DFT results

* cubic Li15MgCu8Sn8 (F-43m): DFT-r2SCAN polarization contrast in reflectance at 633 nm 0 points, redness minus yellowness (a* − b*) 76
* hexagonal Zr4BeB7 (P-6m2), spin-orbit: if heavy: phonons alone in r²SCAN, at 300 K resistivity due to electron-phonon scattering at room temperature 9.84 μΩ-cm, electronic mean free path ℓ at room temperature from r²SCAN, with any spin–orbit coupling correction included 18.1 nm
* Lu2CrTh3O12 (P-42m): DFT-r2SCAN E_form -3.58 eV atom⁻¹
* gamma-trisilicon tetranitride, (210) surface plane: r²SCAN+rVV10 (remark: may be polar) γ_surf 3.56 J/m2 [measured: Si3N4 (phase not stated): mean surface energy = 1.8 J/m² (powder, clean, not oxidised)]
* orthorhombic MnScGaS4 (Pnma), (100) surface plane: DFT-r2SCAN γ_surf 0.37 J/m2
* rhombohedral SbSe (R-3m): rev-vdW-DF2 V/N 28.2 Å³/atom
* hexagonal Mo2GaB (P63/mmc): DFT-PBEsol bulk modulus B0 208 GPa
* scrutinyite-type stannic oxide: DFT-HSE06 theoretical minimum direct band gap 3.22 eV, theoretical Eg (with SOC) 3.22 eV, ρ 7.07 g/cm^3, E_hull (compound itself excluded from the hull) 19 meV per atom [measured: SnO2 (Pbcn): band gap = 3.74 eV (film, optical transmission); SnO2 (tetragonal, P42/mnm): density = 7 g/cm³]
* orthorhombic MgTiSb2O8 (Cmm2): DFT-r2SCAN optical dielectric constant calculated with r2SCAN 4.36
* orthorhombic BaMg(TeO3)2 (Pnma): a fit to the RPA's screening (on r²SCAN's bands) inverse screening length 1.30 Å⁻¹
* tetragonal TiPd5Hg2 (P4/mmm): DFT-r2SCAN modulus of elasticity in shear 55 GPa, elastic modulus (E) 148 GPa
* cubic TiAuGa (F-43m), temperature: 300, bands: hse06, carriers: holes, doping: 19: perturbation theory (r²SCAN) optical dielectric constant (AMSET input) 22.3